- rhombohedral GeSb2Se4 [R3m, No. 160], 2D sheet, 1-layer slab: rev-vdW-DF2 mean nearest-neighbor separation 2.784 angstrom, thickness between the outermost atoms 10.54 angstrom, unit cell dimension a 3.990 angstrom
- beta-HgS(110) surface [F-43m, No. 216], film 16.6 angstroms in thickness: DFT (LDA) (remark: doubtful: it includes the strain energy of another functional's geometry) surface energy per unit area 0.33 J m-2
- Y4InAlN6 [P3m1], neutral N vacancy (site 4 of 6), 36-atom cell, from the pure elements: PET-OMat-S (machine-learned potential) E_f 3.00 eV
- InP(110) surface, film 4.2 angstroms in thickness: HSE06@PBE ionization energy 5.78 eV [experimental value: ionisation energy = 5.69 eV ((110) face, photothreshold)]
- BiSb3Te6, neutral antimony antisite on the tellurium site (site 4 of 6) in a sheet, supercell of 20 atoms: SCAN E_vac − EF 5.01 eV
- tetragonal RhAl3 [P4/mmm, No. 123], rhodium-site gold, 1/8 substitution: DFT-r2SCAN D(E) averaged from about 0.4 eV below to about 0.4 eV above EF 0.376 states/eV per atom
- orthorhombic CuInSe2(100) surface [Pmn21, No. 31], film 4.1 angstroms in thickness: DFT-HSE06 ionization energy 5.60 eV [experimental value: CuInSe2 (I-42d): ionisation energy = 5.65 eV (single crystal, (011) face, photoelectron spectroscopy)]
- trigonal SrMn2As2 [P-3m1, No. 164]: DFT-r2SCAN (remark: not the ground state) net spin moment 1.31 μB per atom
- Fe2Co3Ni3 [P-4m2], neutral H interstitial, 32-atom cell: DFT (LDA) spin polarisation near the Fermi level -26.99 %, total magnetic moment per cell 45.06 Bohr magnetons, largest atomic spin magnetic moment 2.567 Bohr magnetons
- orthorhombic CdZn2O3 [Cmc21, No. 36], neutral cadmium vacancy, 24-atom cell, μi = μi(pure element): MACE-MPA-0+D3(BJ) (machine-learned potential) E_f 4.13 eV
- GaNbO4 [I-4m2], (100) surface, 5.7 Å film: DFT-r2SCAN ionization energy 6.74 eV
- trigonal Ba2SrSn3O9 [P-3m1, No. 164]: LAK (remark: doubtful: it includes the strain energy of another functional's geometry) E_mix (ref. BaSnO3 and SrSnO3, both Pm-3m) 2.254 meV per atom